{"formula": "La5SiTe4", "sg": "I4/m", "xc": "r²SCAN+rVV10", "formation energy [eV per atom]": -1.69}
{"formula": "HfCuSi2", "sg": "P4/nmm", "xc": "r²SCAN", "formation energy [eV per atom]": -0.47}
{"formula": "tetragonal Ir8Cu", "sg": "I4/mmm", "xc": "r²SCAN", "formation energy [eV per atom]": 0.08}
{"formula": "orthorhombic VPd11", "sg": "Cmmm", "xc": "r²SCAN", "formation energy [eV per atom]": -0.13}
{"formula": "triclinic C18H18Br2N2O2", "sg": "P-1", "xc": "r²SCAN+rVV10", "formation energy [eV per atom]": -0.15}
{"formula": "monoclinic NaGeI3", "sg": "P21/m", "xc": "r²SCAN+rVV10", "formation energy [eV per atom]": -0.74}
{"formula": "monoclinic FrRaNbS4", "sg": "P21/m", "xc": "r²SCAN+rVV10", "formation energy [eV per atom]": -1.66}
{"formula": "Hf3MnN", "sg": "Cmcm", "xc": "r²SCAN", "formation energy [eV per atom]": -0.85}
{"formula": "CrFe2Pt", "sg": "I4/mmm", "xc": "r²SCAN", "formation energy [eV per atom]": -0.20}
{"formula": "hexagonal Sc4SiN2S", "sg": "P-6m2", "xc": "r²SCAN", "formation energy [eV per atom]": -1.72}
{"formula": "monoclinic Ba2SrNbO6", "sg": "P21/c", "xc": "r²SCAN", "formation energy [eV per atom]": -2.91}
{"formula": "hexagonal MgMoB4", "sg": "P6/mmm", "xc": "r²SCAN", "formation energy [eV per atom]": -0.32}
{"formula": "orthorhombic CaBiMn2O6", "sg": "Pmn21", "xc": "r²SCAN+U", "formation energy [eV per atom]": -2.12}
{"formula": "C16H19ClFN", "sg": "P-1", "xc": "r²SCAN+rVV10", "formation energy [eV per atom]": -0.16}
{"formula": "Y3Co2Zn9", "sg": "Immm", "xc": "r²SCAN", "formation energy [eV per atom]": -0.29}
{"formula": "tetragonal MgMoNi6", "sg": "P4/mmm", "xc": "r²SCAN", "formation energy [eV per atom]": -0.07}
{"formula": "tetragonal CuCoCrO4", "sg": "P4122", "xc": "r²SCAN+U", "formation energy [eV per atom]": -1.48}
{"formula": "tetragonal Ti2NbZn3", "sg": "P4/mmm", "xc": "r²SCAN", "formation energy [eV per atom]": -0.22}
{"formula": "cubic In3Te4", "sg": "P-43m", "xc": "r²SCAN+rVV10", "formation energy [eV per atom]": -0.34}
{"formula": "cubic Mg3Pt2Al", "sg": "Fd-3m", "xc": "r²SCAN", "formation energy [eV per atom]": -0.85}
{"formula": "rhombohedral B3N3Cl6", "sg": "R3", "xc": "r²SCAN+rVV10", "formation energy [eV per atom]": -0.71}
{"formula": "monoclinic Ra5CmO6", "sg": "C2/m", "xc": "r²SCAN", "formation energy [eV per atom]": -2.58}
{"formula": "monoclinic C15H8F5NO3", "sg": "P21", "xc": "r²SCAN+rVV10", "formation energy [eV per atom]": -0.41}
{"formula": "monoclinic Ni2Rh5Pt2", "sg": "C2/m", "xc": "r²SCAN", "formation energy [eV per atom]": -0.02}
{"formula": "orthorhombic YAgGa2", "sg": "Cmcm", "xc": "r²SCAN", "formation energy [eV per atom]": -0.52}
{"formula": "VIr6Al5", "sg": "Immm", "xc": "r²SCAN", "formation energy [eV per atom]": -0.93}
{"formula": "rhombohedral Fr2KV3F12", "sg": "R-3", "xc": "r²SCAN+U", "formation energy [eV per atom]": -3.21}
{"formula": "Pt2Au2Zn3", "sg": "C2/m", "xc": "r²SCAN", "formation energy [eV per atom]": -0.34}
{"formula": "monoclinic potassium dihydrogen phosphate", "sg": "P21", "expt.": "KH2PO4 (I-42d): formation enthalpy -1568 kJ/mol (298.15 K, National Bureau of Standards evaluation)", "xc": "r²SCAN", "formation energy [eV per atom]": -1.96}
{"formula": "tetragonal MnRhPdSn", "sg": "I-4m2", "xc": "r²SCAN", "formation energy [eV per atom]": -0.52}
{"formula": "C10H22N2O", "sg": "C2/c", "xc": "r²SCAN+rVV10", "formation energy [eV per atom]": -0.24}
{"formula": "monoclinic K3Er2SbTe6", "sg": "C2/m", "xc": "r²SCAN+rVV10", "formation energy [eV per atom]": -1.29}